* BaAuGe3 (I4mm, no. 107), at the lattice parameters of BaIrGe3: DFT-PBEsol density of states N(E) averaged over approximately EF ± 0.2 eV 0.216 states/eV per atom, direction-averaged Drude plasma frequency 5.095 eV, in-plane Drude plasma frequency 5.987 eV, Drude ħω_p (c-axis component) 2.491 eV, directionally averaged resistivity–mean free path product 19.23 10⁻¹⁶ Ω m², (ρλ)_ab 14.22 10⁻¹⁶ Ω m²
* AlB2-type ZrB2 (P6/mmm, no. 191): SCAN+rVV10 density of states N(E) averaged over approximately EF ± 0.2 eV 0.098 states/eV per atom
* Nb5V (C2/m, no. 12): DFT-r2SCAN density of states N(E) averaged over approximately EF ± 0.2 eV 1.495 states/eV per atom
* BaLa2Pt (R3m, no. 160), at the lattice parameters of BaLa2Co: DFT-r2SCAN density of states N(E) averaged over approximately EF ± 0.2 eV 1.225 states/eV per atom, average electron speed at the Fermi level 1.993 10⁵ m/s
* Cu2Si (Fm-3m, no. 225): DFT-PBEsol density of states N(E) averaged over approximately EF ± 0.2 eV 0.365 states/eV per atom, average electron speed at the Fermi level 10.67 10⁵ m/s, shear modulus (VRH average) 36.23 GPa, VRH-averaged elastic modulus E 99.68 GPa, second-order elastic constant C11 165.9 GPa, second-order elastic constant C12 117.4 GPa
* Ge3C (R3m, no. 160), -2.25% uniaxial deformation along [11-20], cell otherwise fixed: DFT-HSE06 density of states N(E) averaged over approximately EF ± 0.2 eV 0.087 states/eV per atom
* YZrIr2Al (I-4m2), +2.4% uniaxial strain along [001], other dimensions held: DFT-PBEsol density of states N(E) averaged over approximately EF ± 0.2 eV 0.718 states/eV per atom, energy difference ΔE with respect to the unstrained lattice 8.358 meV/atom, longitudinal stress in uniaxial tension (+) or compression (−) 5.489 GPa
* La3YBi4 (Cmmm, no. 65): BEEF-vdW density of states N(E) averaged over approximately EF ± 0.2 eV 0.127 states/eV per atom
* Ti4Al3 (P6/mmm, no. 191), strained +3% in shear between [1-100] and [0001]: DFT (LDA) density of states N(E) averaged over approximately EF ± 0.2 eV 0.612 states/eV per atom, energy difference ΔE with respect to the unstrained lattice 4.090 meV/atom, shear stress component 2.812 GPa
* In3GaN2As2 (P3m1, no. 156): vdW-DF density of states N(E) averaged over approximately EF ± 0.2 eV 0.109 states/eV per atom
* ScTi3 (P63/mmc, no. 194): r²SCAN+SOC density of states N(E) averaged over approximately EF ± 0.2 eV 0.939 states/eV per atom
* Nb8Ir (I4/mmm, no. 139): DFT-HSE06 density of states N(E) averaged over approximately EF ± 0.2 eV 0.703 states/eV per atom
* Hf2NbSe6 (R-3, no. 148): r²SCAN+D3(BJ)+SOC density of states N(E) averaged over approximately EF ± 0.2 eV 0.478 states/eV per atom
* Zr2TiCu2In3 (Amm2, no. 38): optB86b-vdW density of states N(E) averaged over approximately EF ± 0.2 eV 0.780 states/eV per atom, spin polarisation of the electronic states near the Fermi level -12.85 %, highest spin magnetic moment among all atomic sites 0.289 μB
* Heusler MnPd2In, +1.5% (001) biaxial strain, out-of-plane dimension fixed: r²SCAN+SOC density of states N(E) averaged over approximately EF ± 0.2 eV 0.424 states/eV per atom, highest spin magnetic moment among all atomic sites 4.221 μB, largest orbital moment magnitude on any atom 0.008 μB; vs lab value: unstrained MnPd2In (Fm-3m): ordered moment 4.3 μB (powder, for Mn, neutron diffraction)
* ordered Ta0.5Nb1.5Ni (Amm2, no. 38), -0.8% isotropic strain within the (100) plane: DFT-r2SCAN density of states N(E) averaged over approximately EF ± 0.2 eV 0.798 states/eV per atom, energy difference ΔE with respect to the unstrained lattice 1.056 meV/atom, mean in-plane stress σ∥ (positive = tensile) -1.297 GPa
* WZnAl2 (I-4m2), at 10 GPa: MS2 density of states N(E) averaged over approximately EF ± 0.2 eV 0.126 states/eV per atom
* Ba2PtAl2 (R-3m, no. 166): optB86b-vdW density of states N(E) averaged over approximately EF ± 0.2 eV 1.016 states/eV per atom
* MoNiSi2 (P4/nmm, no. 129): DFT-r2SCAN density of states N(E) averaged over approximately EF ± 0.2 eV 0.223 states/eV per atom
* ZrN (P-62m, no. 189), at the lattice parameters of ZrO: DFT-HSE06 density of states N(E) averaged over approximately EF ± 0.2 eV 0.247 states/eV per atom
* SrMn2Sb2 (P-3m1, no. 164), -2% isotropic strain within the (0001) plane: AM05 (remark: not the ground state) density of states N(E) averaged over approximately EF ± 0.2 eV 1.227 states/eV per atom, spin polarisation of the electronic states near the Fermi level -53.00 %, highest spin magnetic moment among all atomic sites 3.072 μB
* BaAu2B2 (I4/mmm), on the lattice of BaRh2B2: vdW-DF-cx density of states N(E) averaged over approximately EF ± 0.2 eV 0.401 states/eV per atom
* GdB6 (Pm-3m, no. 221): DFT (LDA) density of states N(E) averaged over approximately EF ± 0.2 eV 0.394 states/eV per atom, spin polarisation of the electronic states near the Fermi level -77.50 %, highest spin magnetic moment among all atomic sites 6.689 μB; vs lab value: ordered moment 6.9 μB (for Gd, by neutron diffraction)
* BaLaCd2Sn2 (P-3m1, no. 164), at the lattice parameters of BaLaAu2Sn2: PBEsol+SOC density of states N(E) averaged over approximately EF ± 0.2 eV 0.511 states/eV per atom
* Hf2WPd (P4/mmm, no. 123), +1.5% uniaxial deformation along [110]: DFT-r2SCAN density of states N(E) averaged over approximately EF ± 0.2 eV 0.645 states/eV per atom, average electron speed at the Fermi level 4.647 10⁵ m/s, energy difference ΔE with respect to the unstrained lattice 2.393 meV/atom, longitudinal stress in uniaxial tension (+) or compression (−) 2.707 GPa
* ZrRuGa (P-62m, no. 189): DFT (LDA) density of states N(E) averaged over approximately EF ± 0.2 eV 0.326 states/eV per atom
* Ga4N2PAs (Pm, no. 6): SCAN density of states N(E) averaged over approximately EF ± 0.2 eV 0.094 states/eV per atom
* Mg3Rh2Au (Cmmm): r²SCAN+rVV10 density of states N(E) averaged over approximately EF ± 0.2 eV 0.231 states/eV per atom
* VPd2Au (P4/mmm, no. 123), at the lattice parameters of VPd2Cu: MS1 density of states N(E) averaged over approximately EF ± 0.2 eV 0.768 states/eV per atom, average electron speed at the Fermi level 4.091 10⁵ m/s
* ScAu2Zn (P4/mmm): DFT-HSE06 density of states N(E) averaged over approximately EF ± 0.2 eV 0.372 states/eV per atom, average electron speed at the Fermi level 7.860 10⁵ m/s
* Ag2NiSn (P4/mmm, no. 123): DFT-HSE06 density of states N(E) averaged over approximately EF ± 0.2 eV 0.310 states/eV per atom, average electron speed at the Fermi level 10.29 10⁵ m/s
* BaLaPt2Bi2 (P-3m1): WC density of states N(E) averaged over approximately EF ± 0.2 eV 0.470 states/eV per atom